Task: estimate the rVV10 result for cubic CaB6 (Pm-3m, no. 221).
Answer: volume per atom 10.2 Å³ per atom
Experimentally, it has a volume of 10.21 Å³/atom (diffraction).

Q: What does r²SCAN+D3 give for cubic NaClO3 (P2_13, no. 198)?
A: The volume per atom is 13.7 Å³ per atom.
Measurements on it find a volume of 14.05 Å³/atom (diffraction).